DFT-PBEsol gives tetragonal ordered Hf$_{0.5}$Ti$_{0.5}$N (P4/mmm) a mean atomic volume of 10.4 Å^3/atom. As measured, NaOH (P21/m) has a volume of 10.98 Å³/atom (diffraction). DFT-PBE predicts that orthorhombic NaOH has a mean atomic volume of 11.2 Å^3/atom. DFT-PBEsol predicts that trigonal MnCrTe$_2$ (P$\bar{3}$m1) has a mean atomic volume of 20.8 Å^3/atom. As measured, unstrained BaTiO3 (R3m) has a volume of 12.84 Å³/atom (diffraction). PET-MAD-S 1.6+D3(BJ) (machine-learned potential) gives rhombohedral BaTiO3 (R3m) (+4.5% biaxial strain in the (0001) plane) a mean atomic volume of 13.9 Å^3/atom. DFT-PBEsol gives orthorhombic CuAgO$_4$ (Amm2) a mean atomic volume of 10.4 Å^3/atom. Experimentally, AlLiO2 (P41212) has a volume of 10.43 Å³/atom (345 K, diffraction). optB88-vdW predicts that rhombohedral AlLiO$_2$ (R3m) has a mean atomic volume of 9.2 Å^3/atom. MACE-MPA-0 (machine-learned potential) gives trigonal W$_5$Ta$_5$N$_{12}$ (P321) a mean atomic volume of 10.8 Å^3/atom. AM05 gives tetragonal CuZrSi$_2$ (P4/nmm) (-2% biaxial strain in the (001) plane) a mean atomic volume of 14.8 Å^3/atom. Experimentally, MoB2 (P6/mmm) has a volume of 8.14 Å³/atom (diffraction). DFT-PBEsol predicts that hexagonal MoB$_2$ (P6$_3$/mmc) has a mean atomic volume of 9.4 Å^3/atom. PET-OMAD-S (machine-learned potential) predicts that orthorhombic ordered ZnS$_{0.6}$Se$_{0.2}$Te$_{0.2}$ (Imm2) (-1.5% biaxial strain in the (001) plane) has a mean atomic volume of 21.2 Å^3/atom. PET-OMat-S (machine-learned potential) gives orthorhombic Ti$_7$Hf$_2$ (Amm2) (+1% uniaxial strain along [100]) a mean atomic volume of 18.5 Å^3/atom. DFT-PBE predicts that hexagonal AlRu$_3$W$_3$Si$_2$ (P$\bar{6}$2m) (at 2 GPa) has a mean atomic volume of 14.4 Å^3/atom.